Calculated properties

- La2ScLuO6 (Pm), on the lattice of La2YLuO6: r²SCAN calculated smallest direct gap 4.416 eV
- MgCl2 (Fm-3m): HSE06@PBE calculated smallest direct gap 5.083 eV; vs measured: MgCl2 (R-3m): band gap = 9.2 eV
- Pd4Cu5Sn3 (P3m1), on the lattice of Ni4Cu5Sn3: PBEsol electronic density of states near the Fermi level (within about 0.4 eV) 0.306 states/eV per atom
- GeZrO4 (P-4m2): PBE (remark: without LO-TO splitting) highest optical phonon frequency at Γ 674 cm-1; vs measured: GeZrO4 (I41/a): highest zone-centre phonon = 802 cm⁻¹ (powder, Raman spectroscopy)
- PbBeS2 (R-3m): PBE mean atomic volume 18.8 Å³/atom
- WMoS4, 2D sheet, -0.5% biaxial strain in its plane: LDA electron affinity χ 4.16 eV
- Na3NbS4 (I-43m): HSE06@PBE calculated energy band gap 2.94 eV
- Pb3Si3N8 (R-3m): PET-MAD-S 1.6 (machine-learned potential) ΔHf 0.30 eV per atom
- Pd3TeSe5 (P3m1): optB88-vdW electronic density of states near the Fermi level (within about 0.2 eV) 0.437 states/eV per atom
- chromium diboride (P6_3/mmc), on the lattice of WB2: PBEsol calculated energy band gap 0.00 eV; vs measured: unstrained CrB2 (P6/mmm): band gap = 0 eV (a metal, no gap)
- SnSiO4 (Pmmm), at 10 GPa: PBE mean atomic volume 10.0 Å³/atom
- beta-copper(I) chloride: r²SCAN0 calculated smallest direct gap 3.327 eV; vs measured: CuCl (zincblende, F-43m): band gap = 3.43 eV (direct, Gamma6-Gamma7)
- TiMoS4, 2D sheet: r²SCAN vacuum work function 6.27 eV
- TaNbMoP3 (P-6): PBEsol ΔHf -0.95 eV per atom
- SiGe5Sb8 (Pm): HSE06 calculated energy band gap 0.00 eV
- Rb2PtS2 (Immm), -3.6% uniaxial strain along [100], other dimensions held: r²SCAN me* 0.71 m_0
- CoCu (P3m1): MACE-MPA-0 (machine-learned potential) mean atomic volume 11.4 Å³/atom
- antifluorite lithium telluride: MS2 calculated energy band gap 2.85 eV
- TaNbN2 (P4/mmm): SevenNet-l3i5 (machine-learned potential) Hill-averaged shear modulus GH 31.42 GPa, VRH Young's modulus 91.27 GPa, C11 368.5 GPa, C12 366.8 GPa, C13 219.6 GPa, C33 541.3 GPa
- BaSrHfSnO6 (Pmmm): PBEsol+U calculated smallest direct gap 3.158 eV
- MnFe2 (Cmmm), +1.5% biaxial strain in the (001) plane: MS2 calculated energy band gap 0.00 eV
- La2PbS4 (I-42d), +3% uniaxial strain along [110]: HSE06@PBE calculated smallest direct gap 3.450 eV
- niccolite (nickel arsenide), -1% biaxial strain in the (10-10) plane: r²SCAN mean atomic volume 13.9 Å³/atom; vs measured: unstrained NiAs (P63/mmc): volume = 14.07 Å³/atom (diffraction)
- rutile-type iron(II) fluoride: PBEsol largest atomic spin magnetic moment 3.579 μ_B; vs measured: ordered moment = 4.05 μB (rutile, powder, for Fe, neutron diffraction)
- hafnium titanate (I4_1md): PBE mean atomic volume 11.6 Å³/atom
- GeSi5N8 (I-4), +1% biaxial strain in the (001) plane: GFN1-xTB (tight binding) calculated energy band gap 3.63 eV
- MgZnSn2O6 (R3): SevenNet-l3i5 (machine-learned potential) (remark: without LO-TO splitting) highest optical phonon frequency at Γ 597 cm-1
- La3Au3As4 (I-43d): AM05 (remark: doubtful: it includes the strain energy of another functional's geometry) ΔHf -0.93 eV per atom
- InGaAl2Se6 (P-3m1): PBEsol volumetric mass density 5.035 g/cc, nearest-neighbor distance averaged over all atoms 2.524 Å, lattice parameter a 3.844 Å, lattice constant c 18.35 Å, average distance from the Se site to its first coordination shell 2.537 Å
- Pb2SSe (P3m1): PBE hole conductivity effective mass (directional harmonic mean) 0.269 m_0, C11 48.09 GPa, C12 50.22 GPa, C13 10.74 GPa, C33 52.41 GPa
- Au4MnO4 (I-42m): PBE mean atomic volume 16.4 Å³/atom
- RuNbO4 (Cmmm), on the lattice of VNbO4: PBEsol total magnetic moment per atom 0.14 μ_B/atom